Calculated properties

[r2SCAN+SOC] Al3Rh2Mn (P4/mmm, no. 123), +1% isotropic strain within the (110) plane: net spin moment = 0.45 μB per atom
[HSE06] Co2MnLa (R-3m, no. 166) (remark: doubtful: it relaxed to a cell whose proportions differ from the given one's by over 8%): net spin moment = 1.85 μB per atom
[HSE06] Pd3NiZn2 (P4/mmm): net spin moment = 0.16 μB per atom
[HSE06+D3(BJ)] AgEu4As (Cmmm, no. 65): net spin moment = 4.96 μB per atom
[HSE06] Pd4Ru3CoSi4 (I-42m, no. 121): net spin moment = 0.38 μB per atom
[HSE06] ZrTiPbO2 (Cmcm) (remark: doubtful: the cell isn't fully relaxed): net spin moment = 0.24 μB per atom
[PBEsol] NiCu2SiO4 (P2/m, no. 10), uniaxial strain ε = -0.8% along [001]: net spin moment = 0.25 μB per atom
[PBEsol] W2Cr3Fe (Amm2): net spin moment = 0.34 μB per atom
[LDA] AuO2F6 (P-1, no. 2), under an applied pressure of 1 GPa: net spin moment = 0.11 μB per atom
[r2SCAN] MnCN2 (P-6m2, no. 187): net spin moment = 0.00 μB per atom
[HSE06] VBa2O4 (I4/mmm, no. 139), +1% isotropic strain within the (100) plane: net spin moment = 0.14 μB per atom
[optB86b-vdW] MoCu2Br6 (R-3, no. 148), -2.4% isotropic strain within the (0001) plane: net spin moment = 0.22 μB per atom
[HSE06] tetrataenite (FeNi), +1.5% isotropic strain within the (110) plane (remark: doubtful: it relaxed to a cell whose proportions differ from the given one's by over 8%): net spin moment = 2.06 μB per atom [experiment: unstrained FeNi (alloy, Fm-3m): saturation moment per atom = 1.64 μB (magnetic induction)]
[r2SCAN+rVV10] Pt2TiSe4Te2 (P-3m1, no. 164), uniaxial strain ε = +1% along [11-20]: net spin moment = 0.03 μB per atom
[vdW-DF-cx] PdNi2Cr (P4/mmm, no. 123): net spin moment = 0.55 μB per atom
[AM05] NiCoNbSi2 (F222, no. 22): net spin moment = 0.03 μB per atom